When WRh in Pnma is calculated with r2SCAN, the vF (rms) is 3.88 10⁵ m/s, the a-axis plasma frequency is 3.97 eV, the plasma frequency ωp along b is 4.84 eV and the Drude plasma frequency for E ∥ c is 4.14 eV.
We ran r²SCAN+rVV10 on Al2Te2Se in Cmc2_1 and found that its cell volume per atom is 29.6 Å³/atom.
When TmCuO2 in P6_3/mmc is calculated with HSE06 (remark: 4f levels left out), the calculated Eg (direct) is 4.10 eV.
When Cs2Zn2O3 in C2/m is calculated with HSE06, the magnetic moment per atom is 0.00 μB per atom.
When ZrSiAs in P4/nmm is calculated with r2SCAN, the modulus of rigidity is 80 GPa and the elastic modulus (E) is 199 GPa.
We ran r2SCAN on La3NiAlO7 in P63 and found that its bulk modulus B0 is 118 GPa.
When Li3Ca9Nd3Mg34Zn9 in R3m is calculated with r2SCAN (remark: 4f moments left out; the magnetic order is undecided), the magnetic moment per atom is 0.01 μB per atom.
We ran r2SCAN on HgGa2O4 in C2/m and found that its formation energy from the elements is -1.58 eV per atom.
We ran r2SCAN on Be2GeSiN4 in I-4 and found that its modulus of rigidity is 169 GPa and its elastic modulus (E) is 402 GPa.
When Ru3Nb5O16 in P-421m is calculated with r2SCAN, the bulk modulus B0 is 245 GPa.
We ran HSE06 on Ba6Ti4O13(O2) in Pm and found that its calculated Eg (direct) is 2.80 eV.
When Tl10Sr12O17 in C2/m is calculated with derived from HSE06, and from the study of doping limits (r²SCAN+rVV10, against HSE06's band edges), the doping-limit window width is 1.40 eV.
When Ni4VW3O16 in P2 is calculated with r2SCAN, the cell volume per atom is 10.2 Å³/atom.
In the lab, LaNbO4 (monoclinic fergusonite, C2/c) shows a band gap of 4.35 eV (powder, UV-vis diffuse reflectance). We ran HSE06 on LaNbO4 in I4_1/amd and found that its calculated Eg (direct) is 5.85 eV.
When Cd3ZnTe4 (1 1 0) in I-42m is calculated with r²SCAN+rVV10, the E_surf is 0.39 J/m².
We ran r2SCAN on KLaNb4O12 in Pmc21 and found that its cell volume per atom is 13.3 Å³/atom.